Simulation summary

Within r²SCAN, As1 In4 N1 P2 [Pm] (-3% (100) biaxial strain) is found to have an energy relative to the unstrained structure of 21.96 meV/atom and an average in-plane stress (tensile positive) of -5.069 GPa.
Mn3 Pt1 [P-4m2] was studied in WC, where its magnetization M equals 0.00 Bohr magnetons per atom.
Within HSE, Br6 Cd1 Pb2 [R-3m] is found to have a theoretical minimum direct band gap of 3.327 eV and a directionally averaged hole effective mass (harmonic mean) of 1.232 m_0.
Within GGA-PBEsol, LuAu3As2 [C2/m] (at 2.5 GPa) is found to have an electronic DOS in a window of about ±0.4 eV centered on the Fermi energy of 0.230 states/eV per atom.
Within HSE, lead(II) zirconate (PbZrO<sub>3</sub>) [Amm2] (+1.5% [001] uniaxial strain) is found to have a cell volume per atom of 14.7 Å³/atom. Experimentally, unstrained PbZrO3 (Amm2) has a volume of 14.36 Å³/atom (diffraction).
Within PET-MAD-S 1.6 (machine-learned potential), Mo3 S1 Se7 W1 [Pm] (remark: doubtful: it includes the strain energy of another functional's geometry) is found to have a ΔH<sub>f</sub> of -0.74 eV per atom.
Within SevenNet-0 (machine-learned potential), Co1 Ni2 Si3 Ta3 [P3m1] is found to have a ΔH<sub>f</sub> of -0.20 eV per atom.
CsCl-type lanthanum monoantimonide [Pm-3m] was studied in MS0, where its cell volume per atom equals 30.5 Å³/atom. Experimentally, LaSb (Fm-3m) has a volume of 33.93 Å³/atom (diffraction).
Br2 H1 Tl1 [I4/mcm] was studied in PET-OMat-S (machine-learned potential) (remark: without LO-TO splitting), where its highest phonon wavenumber at q = 0 (without LO–TO splitting) equals 831 1/cm.
Within GGA-PBEsol, NiAgCuAl [Pmmm] (+3% biaxial strain in the (001) plane) is found to have an electronic DOS in a window of about ±0.2 eV centered on the Fermi energy of 0.433 states/eV per atom, a ⟨v<sub>F</sub>⟩ of 5.726 10⁵ m/s and an average in-plane stress (tensile positive) of 4.783 GPa.
Within PBEsol+U, Al4 Lu1 Nb2 [I4/mmm] is found to have an electronic DOS in a window of about ±0.2 eV centered on the Fermi energy of 0.490 states/eV per atom.
Br3 F1 [Cmc2<sub>1</sub>] (at 4 GPa) was studied in r²SCAN+D3(BJ), where its cell volume per atom equals 22.6 Å³/atom.